monoclinic PdLi₂O₃ (space group C2/m, monoclinic) / GGA-PBE / cell volume per atom 9.3 Å^3/atom
tetragonal Ba₂CsBr₄Cl (space group I4/mcm, tetragonal) / r²SCAN+rVV10 / cell volume per atom 35.4 Å^3/atom
tetragonal La₂O₂Br (space group I4/mmm, tetragonal) / r²SCAN+D3 / cell volume per atom 21.6 Å^3/atom
triclinic AlCoNi₂Li₄O₈ (space group P-1, triclinic) / r²SCAN / cell volume per atom 8.2 Å^3/atom
triclinic Tc₃Cr₃La₅O₁₈ (space group P1, triclinic) / r²SCAN+U / cell volume per atom 12.4 Å^3/atom
orthorhombic W₅LuB₄ (space group Pmmm, orthorhombic) / r²SCAN / cell volume per atom 12.0 Å^3/atom
tetragonal Bi₅La₃O₈Te₄ (space group P4mm, tetragonal) / r²SCAN+D4 / cell volume per atom 20.8 Å^3/atom
Ba2Mn3FeAs4 (space group Pmma) / r²SCAN / cell volume per atom 22.9 Å^3/atom
triclinic Co₃Sr₂O₈ (space group P-1, triclinic) / r²SCAN+U / cell volume per atom 12.0 Å^3/atom
tetragonal CuRbBr₂ (space group I4/mcm, tetragonal) / r²SCAN+rVV10 / cell volume per atom 31.8 Å^3/atom
cubic rubidium cadmium trifluoride (space group Pm-3m, cubic) / HSE / cell volume per atom 17.6 Å^3/atom
rhombohedral titanium(II) sulfide (space group R-3m, rhombohedral) / r²SCAN / cell volume per atom 15.8 Å^3/atom [lab value: TiS (P63/mmc): volume 15.18 Å³/atom (diffraction)]